Within DFT (PBEsol), GaGeLi [P6₃mc] (+1% isotropic strain within the (0001) plane) is found to have a strain along the (0001) plane normal of -0.354 %. Mn₃Sc₃Sn₂ [P6̄m2] was studied in DFT (PBE), where its mean atomic volume equals 19.0 Å³ per atom. O₃ReSr [P6₃mc] was studied in DFT (PBEsol), where its unit-cell edge length a equals 5.543 Å, its cell parameter along the c axis equals 5.359 Å, its calculated density equals 7.495 g cm⁻³ and its average nearest-neighbor distance equals 2.104 Å. wurtzite GaP [P6₃mc] was studied in DFT (PBE) (remark: without LO-TO splitting), where its highest Γ-point phonon frequency equals 355 cm^-1. In the lab, GaP (zinc blende, F-43m) shows a highest zone-centre phonon of 367.3 cm⁻¹ (300 K, Raman scattering). Within DFT (PBE), HfZr2WC4 [Cm] (remark: doubtful: it includes the strain energy of another functional's geometry) is found to have an E_form of -0.75 eV atom⁻¹. Within DFT (r2SCAN), CN₆Ti₇ [R3̄m] (-2.4% [11̄00] uniaxial strain) is found to have a mean atomic volume of 9.4 Å³ per atom. AgAl₅S₈ [F4̄3m] was studied in AM05, where its E_form equals -0.94 eV atom⁻¹. Cs₂I₆Sn [Fm3̄m] (+0.5% isotropic strain within the (110) plane) was studied in r2SCAN+D3(BJ)-ATM, where its mean atomic volume equals 44.9 Å³ per atom. As measured, unstrained Cs2I6Sn (Fm-3m) has a volume of 43.67 Å³/atom (293 K, diffraction). Within PBEsol+SOC, a 2D form of Re₂S₃Se is found to have a calculated E_gap of 0.00 eV. Al₂O₅Si [Pnnm] was studied in HSE06@PBE, where its calculated direct gap E_g,dir equals 6.778 eV. Experimentally, it has a band gap of 9.2 eV (andalusite, 300 K, normal-incidence specular reflectance). Within DFT (PBE), Al₃Cu₂Ir [Fmm2] is found to have a mean atomic volume of 14.1 Å³ per atom. A sheet of HfMoSe2Te2 was studied in DFT (PBEsol) (remark: doubtful: differences from other cells or methods may come from unequal k-meshes, smearings or other settings), where its net spin moment equals 0.00 μB per atom.